{"formula": "Al2 Co4 Mg1 Mn1", "sg": "Pmmm", "xc": "DFT (PBEsol)", "magnetic moment [μB per atom]": 0.4}
{"formula": "Mn1 Ni3 Sc2", "sg": "Cmmm", "case": "+1.6% uniaxial strain along [001], other dimensions held", "xc": "DFT (LDA)", "magnetic moment [μB per atom]": 0.6}
{"formula": "rhombohedral CrCl3", "experiment": "saturation moment per atom 0.75 μB (rhombohedral low-temperature phase, in a saturating field, 2 K, magnetization)", "xc": "TPSS", "magnetic moment [μB per atom]": 0.8}
{"formula": "rock-salt PuAs", "experiment": "saturation moment per atom 0.175 μB", "xc": "PBEsol+SOC", "magnetic moment [μB per atom]": 2.3}
{"formula": "Cr1 In1 Pt6", "sg": "P4/mmm", "xc": "DFT (r2SCAN)", "magnetic moment [μB per atom]": 0.4}
{"formula": "Cr1 Ni6 Rh1", "sg": "Fmmm", "xc": "GAM", "magnetic moment [μB per atom]": 0.7}
{"formula": "Co1 Fe4 Ni1 Pd2", "sg": "P4/mmm", "xc": "AM05", "magnetic moment [μB per atom]": 1.7}
{"formula": "cubic Laves phase NpRu2", "xc": "SOGGA11", "magnetic moment [μB per atom]": 0.8}
{"formula": "O8 Ti3 V1", "sg": "C222", "case": "-2.25% biaxial strain in the (100) plane, other dimensions held", "xc": "DFT (r2SCAN)", "magnetic moment [μB per atom]": 0.1}
{"formula": "Ca2 Fe1 O6 Pb1", "sg": "I4/m", "case": "on the lattice of Sr2FePbO6", "xc": "LDA+SOC", "magnetic moment [μB per atom]": 0.3}
{"formula": "Ge1 Mn1 Zr1", "sg": "I4/mmm", "case": "+0.75% uniaxial strain along [001]", "xc": "SCAN", "magnetic moment [μB per atom]": 0.8}
{"formula": "Al2 Co6 Fe3 In1", "sg": "Immm", "case": "-1.5% uniaxial strain along [100]", "xc": "DFT (r2SCAN)", "magnetic moment [μB per atom]": 1.3}
{"formula": "NbFe2Ni5", "sg": "I4/mmm", "xc": "DFT (r2SCAN)", "magnetic moment [μB per atom]": 0.8}
{"formula": "Cr1 Li1 Te2", "sg": "R-3m", "xc": "DFT (PBEsol)", "magnetic moment [μB per atom]": 0.8}
{"formula": "Ag1 Mn1 S4 Ti1", "sg": "Imma", "case": "+1.5% biaxial strain in the (001) plane", "xc": "DFT (r2SCAN)", "magnetic moment [μB per atom]": 0.0}
{"formula": "Fe1 Ge3 Ir4 Sr2", "sg": "P-4m2", "case": "-0.75% uniaxial strain along [110]", "xc": "DFT (r2SCAN)", "magnetic moment [μB per atom]": 0.4}